First-principles data

| formula | space group | case | method | volume [Å³ per atom] | experimental value |
|---|---|---|---|---|---|
| ordered CsK<sub>0.5</sub>Rb<sub>0.5</sub>AuP | Pm, #6 | - | r2SCAN | 33 | - |
| titanium lead germanide Ti<sub>8</sub>Pb<sub>3</sub>Ge | Imm2, #44 | - | MACE-MPA-0 (machine-learned potential) | 18 | - |
| PtSnTe<sub>3</sub>S | P3m1, #156 | ε_[11-20] = +1%, uniaxial | HSE06+D3(BJ) | 24 | - |
| Cd<sub>2</sub>HgSTe<sub>2</sub> | Imm2, #44 | - | Stillinger-Weber (force field) | 31 | - |
| scheelite-type zirconium silicate | - | +0.8% equibiaxial strain in (001) | PET-OMAD-S+D3(BJ) (machine-learned potential) | 10 | unstrained ZrSiO4 (I41/a): volume = 9.81 Å³/atom (diffraction) |
| ZrGeO4 | I41/a | +0.8% biaxial strain in the (100) plane | HSE06 | 10 | unstrained ZrGeO4 (I41/a): volume = 10.41 Å³/atom (diffraction) |
| SrCdCu2As2 | P-3m1 | - | HSE06 | 20 | - |
| Zr-Nb-Mo-Pd compound ZrNbMoPd | F-43m, #216 | - | r2SCAN | 17 | - |
| YLaAl4 | F-43m | - | AM05+U | 21 | - |
| K2Na2ZrS3Se | Cm | - | PBEsol | 35 | - |
| KGaTe2 | I4/mcm | - | PET-OMAD-S (machine-learned potential) | 31 | - |
| ordered In<sub>0.6</sub>Ga<sub>0.4</sub>N | I-4m2, #119 | - | PET-OMAD-S (machine-learned potential) | 14 | - |
| GaPOS<sub>3</sub> | P1, #1 | ε_[001] = -1.2%, uniaxial | r2SCAN+rVV10 | 20 | - |
| In3Al2AsSb4 | R3m | at 2 GPa | r2SCAN+rVV10 | 30 | - |
| WN<sub>2</sub> (tungsten dinitride) | P-6m2, #187 | -2.4% equibiaxial strain in (10-10) | WC | 9 | unstrained WN2 (R-3m): volume = 13.18 Å³/atom (diffraction) |
| titanium molybdenum nitride TiMoN | P4/nmm, #129 | - | r2SCAN+D3(BJ) | 12 | - |
| ordered In<sub>0.25</sub>Ga<sub>0.25</sub>Al<sub>0.5</sub>N | I-42m, #121 | +2.4% equibiaxial strain in (001) | PBEsol | 12 | - |
| cadmium nitride CdN<sub>6</sub> | C2, #5 | ε_[100] = -1.2%, uniaxial | SevenNet-l3i5+D3(BJ) (machine-learned potential) | 14 | - |
| CaZnGe | Cmcm | - | HSEsol | 21 | - |
| half-Heusler ZrIrAs | F-43m | - | HSE06 | 19 | - |
| t-hafnium oxide | - | ε_[110] = +2%, uniaxial | PBEsol | 11 | unstrained HfO2 (P21/c): volume = 11.53 Å³/atom (diffraction) |
| AuCuIn4 | P4/mmm | - | HSE06 | 22 | - |
| barium tantalum oxide Ba<sub>3</sub>Ta<sub>2</sub>O<sub>8</sub> | R-3m, #166 | - | PBEsol | 17 | - |
| Nb4V2C3 | P31m | - | SCAN | 13 | - |